{"formula": "cobalt monoaluminide", "sg": "No. 198", "xc": "PBE", "volume [Å³/atom]": 12}
{"formula": "sodium ozonide", "sg": "No. 140", "xc": "PBE", "volume [Å³/atom]": 13, "expt.": "NaO3 (Imm2): volume = 13.33 Å³/atom (diffraction)"}
{"formula": "lead hafnium niobium oxide Pb₃HfNb₂O₉", "sg": "No. 65", "xc": "MACE-MPA-0 (machine-learned potential)", "volume [Å³/atom]": 14}
{"formula": "Al₃As₂Sb", "sg": "No. 119", "xc": "PBE", "volume [Å³/atom]": 26}
{"formula": "La4Ni3O10", "sg": "I4/mmm", "case": "+1.5% uniaxial strain along [001]", "xc": "PBEsol", "volume [Å³/atom]": 12, "expt.": "unstrained La4Ni3O10 (Cmce): volume = 12.16 Å³/atom (diffraction)"}
{"formula": "nickel monoxide", "sg": "No. 119", "xc": "PBE", "remark": "not the ground state", "volume [Å³/atom]": 11, "expt.": "NiO (Fm-3m): volume = 9.12 Å³/atom (diffraction)"}
{"formula": "ZrSi₅C₅Sn", "sg": "No. 8", "xc": "PBEsol", "volume [Å³/atom]": 13}
{"formula": "Nb3V2N5", "sg": "R-3m", "case": "at 6 GPa", "xc": "PET-OMat-S (machine-learned potential)", "volume [Å³/atom]": 10}
{"formula": "zirconium niobium molybdenum carbide Zr₂Nb₂MoC₅", "sg": "No. 166", "case": "+3% equibiaxial strain in (112̄0)", "xc": "PBE", "volume [Å³/atom]": 12}
{"formula": "intermetallic HfNbCr₂Mo₄", "sg": "No. 123", "case": "uniaxial strain ∥ [001]: +1%", "xc": "PBEsol", "volume [Å³/atom]": 15}
{"formula": "ordered W₀.₇₅Mo₀.₂₅SeTe", "sg": "No. 25", "xc": "PBE+D3(BJ)", "volume [Å³/atom]": 22}
{"formula": "CdI2-type platinum(IV) selenide", "xc": "rev-vdW-DF2", "volume [Å³/atom]": 21, "expt.": "volume = 20.18 Å³/atom (diffraction)"}
{"formula": "cobalt silver silicide CoAgSi₂", "sg": "No. 26", "case": "-2% equibiaxial strain in (100)", "xc": "PBEsol", "volume [Å³/atom]": 14}
{"formula": "cerium(IV) oxide", "sg": "No. 136", "xc": "PBEsol", "volume [Å³/atom]": 15, "expt.": "CeO2 (Fm-3m): volume = 13.20 Å³/atom (diffraction)"}
{"formula": "aluminum gallium antimonide Al₅GaSb₆", "sg": "No. 157", "xc": "PBEsol", "volume [Å³/atom]": 29}
{"formula": "gold aluminum titanium oxide AuAlTi₂O₆", "sg": "No. 25", "case": "5 GPa", "xc": "PBEsol", "volume [Å³/atom]": 11}
{"formula": "rock-salt TiC", "sg": "Fm-3m", "xc": "PBEsol", "volume [Å³/atom]": 10, "expt.": "volume = 10.13 Å³/atom (diffraction)"}
{"formula": "molybdenum tungsten oxide MoW₂O₉", "sg": "No. 65", "case": "uniaxial strain ∥ [001]: +1.5%", "xc": "r²SCAN+rVV10", "volume [Å³/atom]": 15}
{"formula": "rhombohedral BiAlO₃", "case": "-0.75% equibiaxial strain in (0001)", "xc": "PBEsol", "volume [Å³/atom]": 11}
{"formula": "cubic double perovskite strontium chromium rhenium oxide", "case": "-1.2% equibiaxial strain in (111)", "xc": "PBEsol", "remark": "doubtful", "volume [Å³/atom]": 12}
{"formula": "orthorhombic calcium hafnium oxide", "sg": "No. 62", "xc": "MACE-MPA-0 (machine-learned potential)", "volume [Å³/atom]": 13}
{"formula": "ZrTi2GeO8", "sg": "P2", "xc": "rigid-ion Morse (force field)", "volume [Å³/atom]": 12}
{"formula": "In3PAs2", "sg": "P3m1", "xc": "PBE", "volume [Å³/atom]": 29}
{"formula": "rhombohedral graphite (carbon)", "case": "+1.5% equibiaxial strain in (0001)", "xc": "vdW-DF-cx", "volume [Å³/atom]": 9, "expt.": "unstrained C (R-3m): volume = 8.74 Å³/atom (diffraction)"}
{"formula": "strontium tantalum niobium oxide SrTaNb₂O₆", "sg": "No. 38", "xc": "PBE", "volume [Å³/atom]": 13}
{"formula": "ordered Sn₀.₅Si₀.₅O₂", "sg": "No. 4", "case": "+3% equibiaxial strain in (001)", "xc": "PBE", "volume [Å³/atom]": 19}
{"formula": "B2 CoTi", "sg": "No. 221", "xc": "PBE", "volume [Å³/atom]": 13}
{"formula": "ruthenium lead tantalum oxide RuPb₂TaO₆", "sg": "No. 225", "case": "-2% equibiaxial strain in (111)", "xc": "PET-OMat-S (machine-learned potential)", "volume [Å³/atom]": 13}
{"formula": "beta-indium(II) selenide", "xc": "PBEsol+D3(BJ)", "volume [Å³/atom]": 28}
{"formula": "SnGe", "sg": "P63/mmc", "xc": "r2SCAN", "volume [Å³/atom]": 24}
{"formula": "Y3Ag2HgMg3", "sg": "Amm2", "xc": "PBEsol", "volume [Å³/atom]": 23}
{"formula": "intermetallic AuAl", "sg": "No. 65", "xc": "r2SCAN", "volume [Å³/atom]": 17}